| formula | space group | case | theory | remark | result | measured |
|---|---|---|---|---|---|---|
| F1 O2 W1 | C2/c | - | r2SCAN+U, with PBEsol+U's ε∞ | - | highest zone-centre vibrational frequency including the LO shift 934 1/cm; greatest of the three principal refractive indices 2.64 | - |
| AuCu3-type YIn3 | - | (110) facet | r²SCAN | - | work function φ 3.94 eV | - |
| Cu2GaAlS4 | I-4 | - | r²SCAN | - | calculated density 3.95 g/cm^3; energy relative to competing phases 1 meV/atom; atomization energy per atom 4.09 eV per atom | - |
| SrTa2O6 | Pnma | - | r²SCAN | - | shear modulus 82 GPa; Young's modulus 205 GPa | - |
| N3 Y4 | R-3m | (0001) facet | r²SCAN | - | surface energy per unit area 1.29 J/m² | - |
| calcium hafnium sulfide | Pnma | - | r²SCAN | - | volume 21.9 Å³ per atom | - |
| ordered Ga0.5Al1.5O3 | P-1 | - | r²SCAN | - | lattice thermal conductivity along the a axis at 300 K from the Boltzmann transport equation with r2SCAN 21.73 W m-1 K-1; b-axis lattice thermal conductivity at 300 K from the Boltzmann transport equation with r2SCAN 25.22 W m-1 K-1; κ_ph ∥ c (300 K, BTE, r2SCAN) 19.29 W m-1 K-1; phonon MFP at 50% of cumulative κ_L at 300 K from the Boltzmann transport equation with r2SCAN 98.2 nm; isotope-pure κ_ph at T = 300 K, averaged over directions (BTE, r2SCAN) 22.33 W m-1 K-1; Γ_4ph/Γ_total of heat-carrying phonons at 300 K (r2SCAN, BTE) 2.7 % | - |
| K1 Ni3 O11 P3 | P2_1/c | - | Meep, on r2SCAN+U with the gap of HSE06 | - | extinction ratio of the wire-grid polarizer at 248 nm 0.1 dB; TM transmittance of the wire grid at 248 nm 99 % | - |
| Cu1 Hf5 Sb3 | P6_3/mcm | - | r²SCAN | - | net magnetization 0.00 μB per atom | - |
| BaSr2O | Fd-3m | - | r2SCAN, with independent particles | - | Im(ñ) of the film at 193 nm 0.60; index of refraction of the film at 193 nm 0.92 | - |
| MgMo2O4 | Fd-3m | - | derived from Berry phases for the Born charges (r2SCAN+U) | - | largest principal Born effective charge of Mo 4.21 e | - |
| cubic hafnium vanadate | Pa-3 | - | r2SCAN+U | - | net magnetization 0.00 μB per atom | - |
| AlB2-type thorium disilicide | - | (21-30) facet | r²SCAN | - | work function φ 3.89 eV | - |
| As4 Cd1 In4 Se1 | R3m | - | HSE | - | HSE06 hole complexity factor 1.6; hole mass m_h along the lowest-mass direction with the HSE06 hybrid functional 0.20 mₑ; HSE06 hole effective mass along the heaviest direction 9.18 mₑ; minimum vertical separation between the two highest valence bands near the VBM (HSE06) 0.14 eV; assured HSE06 complexity factor for holes 1.6; assured HSE06 hole DOS effective mass 0.41 mₑ | - |
| Bi2 In3 S7 | Cmc2_1 | (100) facet | r2SCAN+rVV10 | - | surface energy per unit area 0.25 J/m² | - |
| stannite Cu2CdSiTe4 | I-42m | temperature: 300, mass of: Cd, mass: 65.4 | Boltzmann equation in r2SCAN, with Cd's mass set to 65.4 | - | r2SCAN Boltzmann-transport lattice thermal conductivity κ_lat at 300 K, averaged over x, y and z, with the mass of one element artificially changed 5.53 W m-1 K-1; maximum directional κ_L at 300 K from the r2SCAN phonon Boltzmann transport equation with one element's mass modified 6.03 W m-1 K-1; minimum over directions of the lattice thermal conductivity κ_l at 300 K from r2SCAN Boltzmann transport with mass substitution on one element 4.51 W m-1 K-1; κ_lat anisotropy ratio (max/min) at 300 K from the r2SCAN phonon BTE with mass substitution on a single element 1.34; mean phonon thermal conductivity of the isotopically pure crystal at 300 K from the Boltzmann transport equation in r2SCAN, with the mass of one element altered 5.61 W m-1 K-1; r²SCAN BTE mode-averaged phonon linewidth normalized by frequency at 300 K with mass substitution on one element 1.37 % | - |
| Mo8 Nb1 W2 | C2/m | - | r²SCAN | - | E_f -0.04 eV per atom | - |
| hedenbergite (CaFeSi2O6) | - | - | r2SCAN+U | - | shear modulus 51 GPa; Young's modulus 134 GPa | shear modulus 61 GPa (hedenbergite) |
| Al5 Cu3 Sc2 | Cmc2_1 | - | r²SCAN | - | shear modulus 60 GPa; Young's modulus 150 GPa | - |
| Ba2 O1 Te1 | P4/nmm | - | G0W0 with spin-orbit coupling | - | calculated band gap 3.13 eV | optical gap 3.0 eV (approximate value) |
| As1 Er1 Te1 | Pnma | - | HSE | 4f levels left out | calculated minimum vertical gap between the valence and conduction bands 0.69 eV | - |
| Ga1 La1 Sn1 | Cmcm | - | r2SCAN+rVV10 | - | calculated density 6.43 g/cm^3; energy relative to competing phases 282 meV/atom; atomization energy per atom 4.10 eV per atom; DOS(E_F) 0.93 per eV per atom | - |
| ScHf5 | P-62m | - | r²SCAN | - | incompressibility 100 GPa | - |
| Ga8 Ge1 O14 | Pmc2_1 | (011) facet | r²SCAN | may be polar | surface energy per unit area 1.05 J/m² | - |
| Al3 O6 V1 | R3 | - | r2SCAN+U, with HSE06's ε∞ | - | ε(0) 11.9 | - |
| calcite-type scandium orthoborate | - | - | Slack's formula on r2SCAN's elastic constants | - | lattice thermal conductivity estimated with the Slack equation at 300 K 15.0 W m-1 K-1 | thermal conductivity 23 W/(m K) (along c, 300 K, absolute steady-state longitudinal heat flow) |
| Ge2 O6 Zr1 | Pbcn | - | r²SCAN | - | calculated density 6.18 g/cm^3; energy relative to competing phases 34 meV/atom; atomization energy per atom 5.83 eV per atom | - |
| C3 Nb2 Ti2 | C2/m | - | r2SCAN, from the optical spectrum | - | ħω_p (Drude) 3.34 eV | - |
| half-Heusler ThNiSn | - | - | strained cells' stresses (r2SCAN+rVV10) | - | longitudinal elastic modulus (AMSET input) 181 GPa | - |
| La3 O6 Y1 | Ia-3 | - | HSE | without LO-TO splitting | highest Γ-point phonon frequency 537 1/cm | - |
| Mg1 Nd2 Sb4 | P-4m2 | - | r2SCAN+rVV10 | 4f levels left out | calculated band gap 0.00 eV | - |
| Mo1 Se4 Ta1 | P-6m2 | - | r²SCAN | - | photon-energy span of the optically clear window above the lowest-lying plasmon mode 0.18 eV; width of the photon-energy interval showing hyperbolic behaviour 0.25 eV; CIELAB chroma C*_ab 6; L* value 68; a* value -5; CIELAB b* -3 | - |